Simulation summary

Crystal & Space group & System & Method & Remark & Result & expt. \\
\hline
orthorhombic Br1 Cd1 Hg1 S1 & Cmmm & - & BLYP & - & volume 82.9 Å³/atom & - \\
cubic B1 Sb1 & F-43m & - & B3LYP & - & lattice constant a 5.291 Å & - \\
orthorhombic GeS & Pnma & - & hybrid DFT (HSE06) & - & volume 21.9 Å³/atom & volume 20.48 Å³/atom (diffraction) \\
Lu & P63/mmc & - & LAK & - & lattice constant a 3.520 Å; lattice constant c 5.695 Å & a = 3.505, c = 5.549 Å (hcp, 297 K) \\
orthorhombic Cr1 O3 Sm1 & Pnma & - & AM05 & 4f levels left out & calculated band gap 1.25 eV & - \\
Ba2BiInS5 & Cmc21 & - & rev-vdW-DF2 & - & formation energy -1.37 eV/atom & - \\
As1 In1 & - & - & vdW-DF3-opt2 & - & longitudinal speed of sound 3.95 km/s; transverse speed of sound 2.14 km/s; Debye temperature 230 K & longitudinal speed of sound 4.28 km/s, transverse speed of sound 2.35 km/s, Debye temperature 250 K \\
orthorhombic B1 Fe1 O4 Pb1 & Pnma & - & RPBE & - & volume 14.1 Å³/atom & volume 12.43 Å³/atom (diffraction) \\
triclinic Nb2 S11 Tl4 & P-1 & - & DFT (PBEsol) & - & calculated least direct gap 1.10 eV & - \\
CaCl2-type CaBr₂ & - & - & DFT (r2SCAN) & - & formation energy -2.31 eV/atom & formation enthalpy -682.8 kJ/mol, or -2.359 eV/atom \\
triclinic K2 Mo2 O7 & P-1 & - & r2SCAN+D4 & - & static dielectric constant 10.4 & static permittivity 7.5 (ceramic, microwave, conventionally sintered) \\
LaFeO₃ perovskite & Pnma & - & HSEsol & - & spin moment of Fe 3.94 μB & ordered moment 4.6 μB (for Fe) \\
monticellite (CaMgSiO4) & Pnma & - & BLYP & - & bulk modulus 95 GPa & bulk modulus 113 GPa (monticellite, 300 K) \\
L10 NbIr & - & - & r2SCANh & - & elastic constant C33 504 GPa; elastic constant C44 135 GPa; elastic constant C66 46.2 GPa & - \\
rock-salt YbS & Fm-3m & - & r2SCAN0 & - & elastic constant C33 152 GPa; elastic constant C44 37.8 GPa; elastic constant C66 37.8 GPa & - \\
B1 RbCl & - & on the r2SCAN+rVV10 structure & HLE17 & - & calculated band gap 6.72 eV & band gap 8.2 eV (rocksalt, 80 K, direct, Γ15(3/2)-Γ1 interband threshold, optical absorption) \\
orthorhombic Nd1 O3 Sc1 & Pnma & - & BLYP & of the electrons alone, at long wavelengths & refractive index 2.19; birefringence 0.0591 & Nd1 O3 Sc1 (Pnma): refractive index 2.15 (film, ellipsometry at 400 nm) \\
sylvanite (AgAuTe₄) & - & - & vdW-DF2, Reuss's bound, as under hydrostatic pressure & - & bulk modulus 23 GPa & bulk modulus 41.1 GPa (low-pressure monoclinic P2/c, single crystal, 300 K, high-pressure XRD) \\
N1 Ti1 & - & - & rev-vdW-DF2 & without LO-TO splitting & highest zone-center phonon 526 cm-1 & - \\
Cl1 Na1 & - & - & HSEsol & - & TO phonon at Γ 169 cm⁻¹ & zone-centre TO phonon 164 cm⁻¹ (cubic) \\
trigonal Br2 Fe1 & P-3m1 & - & r2SCAN+U+rVV10, with HSE06's ε∞ & - & static dielectric constant 6.9 & - \\
hexagonal GeO₂ & - & - & DFT (PBEsol) & - & lattice constant a 4.987 Å; lattice constant c 5.688 Å & a = 4.97, c = 5.65 Å (low-quartz structure, hexagonal) \\
empressite (AgTe) & - & - & LAK & it relaxed far from the starting structure & formation energy -0.11 eV/atom & - \\
orthorhombic Hf1 O3 Pb1 & Pbam & - & r2SCAN+D3 & of the electrons alone, at long wavelengths & refractive index 2.36; birefringence 0.0405 & - \\